DFT results

Within DFT-r2SCAN, the Co-Ga-Al compound CoGaAl2 [#63] is found to have a shear elastic modulus of 72 GPa and a Young's modulus of 179 GPa. Within DFT-r2SCAN, the Zr-Ti compound ZrTi2 [#191] is found to have a magnetic moment per atom of 0.00 μB per atom. Li2ZnBr4 [Pnma] was studied in r2SCAN+rVV10, where its shear elastic modulus equals 7 GPa and its Young's modulus equals 17 GPa. Within r2SCAN+rVV10, Na2B14P2O5N14H2 [#2] is found to have a heat of formation of -1.53 eV per atom. Within DFT-HSE06, Cu2S (copper sulfide) [#193] is found to have a magnetic moment per atom of 0.00 μB per atom. Within r2SCAN+rVV10, Po3Se4 [#2] is found to have a current spin polarisation (positive for majority spin) of 0.00 %, a root mean square Fermi velocity of 2.57 10⁵ m/s, a minimum plasma energy ħω_p over all directions of 0.30 eV, a bulk resistivity times mean free path, ρ0λ of 746.9 10⁻¹⁶ Ω m², a ρλ along the best axis of 452.1 10⁻¹⁶ Ω m² and a Drude plasma frequency for E ∥ a of 0.44 eV. Within DFT-r2SCAN, Nb6InAl [Pm-3] is found to have a crystallographic density Dx of 8.04 g cm⁻³, an energy relative to competing phases of 36 meV per atom, a cohesion energy of 5.71 eV per atom and a N(EF) of 1.37 per eV per atom. Within r2SCAN+rVV10, NASICON NaZr2P3O12 is found to have an atomic volume of 14.1 Å³ per atom. Measurements on it find a volume of 14.15 Å³/atom (diffraction). BaCdTe2 (barium cadmium telluride) [#122] was studied in DFT-r2SCAN, where its crystallographic density Dx equals 5.48 g cm⁻³ and its cohesion energy equals 3.13 eV per atom. Within DFT-r2SCAN, Ni4BeSi (nickel beryllium silicide) [#12] is found to have a calculated band-gap energy of 0.00 eV. Ti2YLaO5S2 [#129] was studied in DFT-HSE06, where its calculated Eg^dir equals 1.88 eV and its calculated E_gap with SO coupling equals 1.79 eV. Within DFT-r2SCAN, InGaVO4 (indium gallium vanadium oxide) [#160] is found to have a heat of formation of -1.99 eV per atom. Within Boltzmann equation in PET-MAD, on a structure that the potential relaxed and DFT didn't, with Cu's mass set to 23, CuAlO2 (copper aluminum oxide) [#166] (temperature: 300, grain: 20, mass of: Cu, mass: 23.0) is found to have an orientationally averaged lattice thermal conductivity κ_lat with boundary scattering in 20 nm grains and one element's mass modified (ML potential, BTE, T = 300 K) of 18.68 W/m-K. LaAlN2 (lanthanum aluminum nitride) [#14] was studied in DFT-HSE06, where its static relative permittivity equals 32.2. Within DFT-r2SCAN, Mg3K6As4S14 [#199] (temperature: 300) is found to have a lattice thermal conductivity along the most conductive direction at room temperature (BTE, r2SCAN) of 0.47 W/m-K, an isotopically pure average lattice thermal conductivity at room temperature (r2SCAN, BTE) of 0.47 W/m-K, a fractional four-phonon contribution to the inverse lifetime of heat-carrying phonons at room temperature from Boltzmann transport theory at the r2SCAN level of 14.1 %, a Λ50 at room temperature (phonon BTE, r2SCAN) of 19.6 nm, a lattice contribution to the thermal conductivity along a at room temperature (Boltzmann transport, r2SCAN functional) of 0.47 W/m-K and a κL along b at room temperature (r2SCAN, phonon BTE) of 0.47 W/m-K. Sn2CuIr2ZrHfLi [#160] (temperature: 600, bands: hse06, carriers: holes, doping: 19) was studied in perturbation theory (r2SCAN), where its high-frequency dielectric constant ε∞ used in the AMSET calculation equals 20.0. The (01-12) surface of Co4Cr2O9 [P-3c1] was studied in DFT-r2SCAN, where its surface energy σ equals 1.65 J/m^2. Li2CuVS4 (lithium copper vanadium sulfide) [#111] (temperature: 300) was studied in Boltzmann equation in r2SCAN, where its directionally averaged lattice thermal conductivity κL at room temperature from the r2SCAN phonon BTE equals 5.97 W/m-K, its lattice thermal conductivity along the least conductive direction at room temperature (r2SCAN) equals 3.20 W/m-K, its maximum-to-minimum directional phonon thermal conductivity ratio at room temperature from the r²SCAN functional equals 3.6, its r2SCAN average phonon linewidth-to-frequency ratio at room temperature equals 2.6 % and its fractional contribution of intermode tunnelling to κph at room temperature from the phonon Boltzmann equation in r2SCAN equals 1.81 %. Within HISS, GaAs (gallium arsenide) is found to have a calculated Eg (HISS) of 1.73 eV and a calculated excess of the smallest direct bandgap over the fundamental bandgap at the HISS level of 0.00 eV. When GaAs (F-43m) is measured, the band gap is 1.4 eV (cubic, 298 K). Within DFT-r2SCAN, CaPb5 [Cmmm] is found to have a heat of formation of -0.22 eV per atom. NbTa4Ti3Gd4Ca3NaO28 [#10] was studied in DFT-r2SCAN, where its atomic volume equals 12.5 Å³ per atom. Within DFT-r2SCAN, GaInZn2Li2P4 [#25] is found to have a shear elastic modulus of 50 GPa and a Young's modulus of 122 GPa. KAlV3O8 (potassium aluminum vanadium oxide) [#8] (temperature: 300) was studied in Boltzmann equation in r2SCAN+U, where its mean relative phonon linewidth at room temperature (r2SCAN+U) equals 2.9 % and its coherence fraction κC/κL at room temperature (r2SCAN+U, BTE) equals 9.83 %. Within DFT-r2SCAN, the Ca-Pd compound Ca9Pd [#162] is found to have a crystallographic density Dx of 1.94 g cm⁻³, an energy relative to competing phases of 12 meV per atom, a cohesion energy of 2.44 eV per atom and a N(EF) of 1.01 per eV per atom.